1. orthorhombic MoW2O9 [Cmmm], uniaxially strained by -1.5% along [001]: r2SCAN average volume per atom 14.7 Å^3/atom
2. tetragonal TiWRuNi [P4mm]: PBE average volume per atom 14.3 Å^3/atom
3. tetragonal HfZr3Au6In6 [I-42m]: r2SCAN average volume per atom 20.0 Å^3/atom
4. aragonite-type PbCO3, under biaxial strain of +2% in the (001) plane: MACE-MPA-0 (machine-learned potential) average volume per atom 14.6 Å^3/atom [lab value: unstrained PbCO3 (Pnma): volume 13.54 Å³/atom (diffraction)]
5. ZnBi2GeO6 [R3]: MACE-MPA-0 (machine-learned potential) average volume per atom 12.8 Å^3/atom
6. trigonal SiC [P3m1], under biaxial strain of +1.2% in the (10-10) plane: PET-MAD-S 1.6 (machine-learned potential) average volume per atom 10.6 Å^3/atom [lab value: unstrained SiC (24-layer polytype, R3m): volume 10.37 Å³/atom (diffraction)]
7. trigonal HgZn3S2Te2 [P3m1]: PBEsol average volume per atom 25.1 Å^3/atom
8. wurtzite GaP: PBE+D3(BJ) average volume per atom 20.3 Å^3/atom [lab value: GaP (F-43m): volume 20.24 Å³/atom (diffraction)]